Calculated properties

B3 ZnO was studied in GGA-PBEsol, where its volume equals 11.8 Å³ per atom. Experimentally, ZnO (P63mc) has a volume of 11.90 Å³/atom (293 K, diffraction).
Within GGA-PBEsol, RuIr (P$\bar{6}$m2, hexagonal) is found to have a volume of 13.7 Å³ per atom.